We ran DFT-r2SCAN on trigonal Al2SnSi2 [P-3m1] and found that its density is 3.73 g/cm³, its energy above competing phases is 193 meV/atom, its cohesive energy is 3.76 eV/atom and its states at Fermi level is 0.22 per eV per atom.
When MgB4O7 [P6122] is calculated with DFT-r2SCAN, the density is 3.25 g/cm³, the energy above competing phases is 31 meV/atom and the cohesive energy is 6.53 eV/atom.
We ran DFT-r2SCAN on tetragonal MgScN [P4/nmm] and found that its energy of formation is -1.44 eV per atom.
When tetragonal Fe3H [I4/mmm] is calculated with DFT-r2SCAN, the largest atomic moment is 2.77 μB, the magnetisation is 2.45 T, the size of the spin polarisation at Fermi level is 43 % and the lead of parallel spins over the best other order is 97 meV per magnetic atom.
Experiment gives MgSc2S4 (Fd-3m) a volume of 21.43 Å³/atom (diffraction). We ran DFT-r2SCAN on monoclinic MgSc2S4 [Cm] and found that its volume is 19.1 Å³ per atom.
When orthorhombic Li3FeO4 [Pmn21] is calculated with r2SCAN+U, the density is 2.84 g/cm³ and the energy above competing phases is 119 meV/atom.
We ran DFT-r2SCAN on orthorhombic Ca3SiSe5 [Pbcm] and found that its volume is 27.7 Å³ per atom.
When orthorhombic Ba2Ge [Pnma] is calculated with DFT-r2SCAN, the shear modulus is 12 GPa and the Young's modulus is 30 GPa.
We ran DFT-r2SCAN on the (100) surface of Gd2SiO5 [P21/c] and found that its surface energy is 0.85 J/m².
We ran DFT-r2SCAN on Ca7Ru2O12 [R32] and found that its energy of formation is -2.60 eV per atom.
When tetragonal VCu2Bi [I4/mmm] is calculated with r2SCAN+rVV10, the density is 9.24 g/cm³, the energy above competing phases is 135 meV/atom, the cohesive energy is 3.82 eV/atom and the states at Fermi level is 0.45 per eV per atom.
When Ag2CuSbO4 [P-1] is calculated with r2SCAN+rVV10, the density is 6.82 g/cm³, the energy above competing phases is 193 meV/atom, the cohesive energy is 3.84 eV/atom and the states at Fermi level is 0.33 per eV per atom.
When tetragonal BeSb2 [I41/amd] is calculated with r2SCAN+rVV10, the net moment is 0.00 μB per atom.
When rhombohedral CoRh3O6 [R3] is calculated with DFT-r2SCAN, the volume is 10.0 Å³ per atom.
When tetragonal MgNpRuO6 [P42nm] is calculated with DFT-r2SCAN, the density is 7.21 g/cm³, the energy above competing phases is 35 meV/atom and the cohesive energy is 5.65 eV/atom.
We ran DFT-r2SCAN on orthorhombic MnFeGe2 [Cmmm] and found that its density is 7.17 g/cm³, its energy above competing phases is 54 meV/atom, its cohesive energy is 3.98 eV/atom and its states at Fermi level is 0.40 per eV per atom.